Calculations on AgCrS2 in P-3m1 with DFT-PBEsol yield a K0 of 99 GPa.
With DFT (r2SCAN), we obtain for Heusler NbRu2Al a K0 of 247 GPa.
Calculations on Cs4TlVP4 in #23 with SevenNet-0 (machine-learned potential) yield a K0 of 13 GPa.
With EAM (force field), we obtain for cubic titanium trialuminide a K0 of 123 GPa. In experiments on TiAl3 (I4/mmm), the bulk modulus is 97 GPa (ultrasonic pulse echo).
Calculations on Cd3ZnS4 in #215 with DFT-PBEsol yield a K0 of 66 GPa.
Calculations on In2AlP3 in #156 (on the lattice of In2AlAs3) with DFT (r2SCAN) yield a K0 of 46 GPa.
With optB88-vdW, we obtain for ZrHfN2 in #123 a K0 of 252 GPa.
With DFT (LDA), we obtain for B2NP in #187 a K0 of 95 GPa.